| Crystal | Space group | System | Method | Remark | Result | lab value |
|---|---|---|---|---|---|---|
| CaCl₂ (111) | Fm3̄m | 11.5 Å thin film | PBEsol | - | computed E_g 5.0 eV | bulk CaCl2 (Pnnm): band gap 10.5 eV (single crystal, XPS and quantum yield) |
| La2Ti2O7 | Cmc21 | neutral La vacancy (7-fold site), 44-atom cell | r2SCAN+D3(BJ)-ATM | - | total magnetic moment per cell 3 Bohr magnetons; largest single-site spin moment (m_max) 0.671 Bohr magnetons | - |
| MgC₂ (001) | I4/mmm | 14.1 Å thin film | LDA | doubtful: it includes the strain energy of another functional's geometry | surface energy 1.3 J/m^2 | - |
| CdMg₃SeTe₂S | Pmm2 | - | WC | doubtful: it includes the strain energy of another functional's geometry | energy relative to the composition-weighted average of CdMg₃SeTe₃ and CdMg₃SeS₃ in their Pmm2 forms 10.01 meV per atom | - |
| InAlPSb | P3m1 | Cd-on-In substitution, 1-in-9 replacement | r2SCAN | - | electronic DOS in a window of about ±0.4 eV centered on the Fermi energy 0.099 states/eV per atom | - |
| Zn₃CdSe₂S₂ | Pm | - | PBEsol | - | harmonic mean of the directional hole effective masses 0.295 m0; energy relative to the composition-weighted average of Zn₂SeS and Cd₂SeS in their Pmn21 forms 8.770 meV per atom | - |
| Ba₂ZrSnO₆ | Fm3̄m | neutral Ba vacancy, periodic cell with 40 atoms | PBE | - | computed largest energy gap near the Fermi level 3.706 eV; computed electronic gap between occupied and empty levels 0.000 eV | undoped BaZr0.5Sn0.5O3 (alloy, Pm-3m): band gap 4.2 eV (UV-vis diffuse reflectance at room temperature) |
| SnGe₂Si₃N₈ | Pm | neutral Ge vacancy (site 1 of 2), 28-atom supercell, referenced to the pure elements | PBE | - | defect formation enthalpy ΔH_f 8.2 eV | - |
| ε-Ag₃Sn (100) | - | 7.2 Å thin film | LDA | - | surface energy 1.0 J/m^2 | - |
| HfTiCSi | Pmc2₁ | - | r2SCAN | - | computed E_g 0.0 eV | - |
| Tl₂WCl₆ | Fm3̄m | neutral H at an interstitial site, periodic cell with 36 atoms | PBE | - | largest displacement magnitude among host-lattice atoms 0.029 Å | - |
| InGaAl₄Sb₆ | P3m1 | - | PBE | - | unit-cell edge length a 4.453 Å; cell length c 21.79 Å | - |
| NaBi | P4/mmm | (110) surface, 7.3 Å film | optB88-vdW | - | surface energy 0.5 J/m^2 | - |
| ordered Ta₀.₅Nb₀.₅N (112̄0) | P6̄m2 | 6.0 Å thin film | PBE | - | electronic DOS in a window of about ±0.2 eV centered on the Fermi energy 0.609 states/eV per atom | - |
| Y | - | (0001) film, about 11 Å thick | PBEsol | - | electronic DOS in a window of about ±0.2 eV centered on the Fermi energy 2.450 states/eV per atom | - |
| tetragonal SnO | - | freestanding sheet, 2 monolayers | r2SCAN+D3(BJ) | - | E_vac − E_CBM 3.5 eV | SnO (P4/nmm): electron affinity 3.8 eV (printed film about 4 nm thick, UPS) |
| Li₂O | Fm3̄m | - | PBEsol | - | mean atomic volume 8 Å^3/atom | volume 8.23 Å³/atom (diffraction) |
| MgCdZn3Se5 | R3m | (11-20) surface, 6.1 Å film | PBEsol | - | average nearest-neighbor distance ⟨d_NN⟩ 2.430 Å; film thickness measured between the outermost atomic centers 4.710 Å; minimum interatomic distance 2.365 Å | - |
| BiSbSe3 | - | sheet | PBEsol | - | unit-cell edge length a 4.045 Å; lattice parameter b 7.028 Å; thickness excluding van der Waals radii 6.927 Å | - |
| MoW2N3 | P31c | - | PBEsol | - | electronic DOS in a window of about ±0.4 eV centered on the Fermi energy 0.532 states/eV per atom | - |
| Na₂Au | I4/mcm | - | PET-MAD-S 1.6 (machine-learned potential) | - | mean atomic volume 25 Å^3/atom | volume 25.31 Å³/atom (diffraction) |
| MnS | R-3m | - | PBE | - | computed largest energy gap near the Fermi level 0.710 eV; computed electronic gap between occupied and empty levels 0.710 eV | - |
| Na2CuInP2 | - | (001) film, about 7 Å thick, with Hg for the outermost Na | LDA | - | electronic DOS in a window of about ±0.2 eV centered on the Fermi energy 0.500 states/eV per atom | - |
| VPtSe₂Te₂ | Pm | N-on-Se substitution (next to 2 Pt and 1 V), 1-in-8 replacement | PBE+D3(BJ) | - | unit-cell edge length a 5.780 Å; lattice parameter b 3.697 Å; cell length c 6.055 Å; mean dopant-site bond length (CN = 3) 2.083 Å; relative change in volume per atom -1.789 % | - |